DFT results

Compound; Space group; Method; Remark; Result; expt.
Ge2N8Si3Sn; Pm, monoclinic; DFT (PBEsol); -; "mean electronic relative permittivity 4.986; long-wavelength refractive index (mean over directions) 2.233"; -
Ba2CaPbSe4; P2/m, monoclinic; hybrid DFT (HSE06); -; theoretical smallest direct gap 2.931 eV; -
AsGa2In2N3; Pm, monoclinic; hybrid DFT (HSE06); -; volume 15.8 Å³/atom; -
LaB2C2; I4/mcm; DFT (PBEsol); -; phonon-limited resistivity at 300 K 13.3 μΩ cm; -
ZrTiNi6; Cmmm; hybrid DFT (HSE06); -; volume 12.1 Å³/atom; -
K2PtCl6-type H6K2Si; -; DFT (r2SCAN); without LO-TO splitting; highest zone-center phonon frequency 1816 cm-1; highest zone-centre phonon 1739 cm⁻¹ (powder, Raman)
Fe2Pd; Cmmm; vdW-DF2; -; net magnetic moment 1.93 μB/atom; -
CrIrS; Cmcm, orthorhombic; r²SCAN+D3(BJ); -; density of states within about 0.2 eV of the Fermi level 0.517 states/eV per atom; -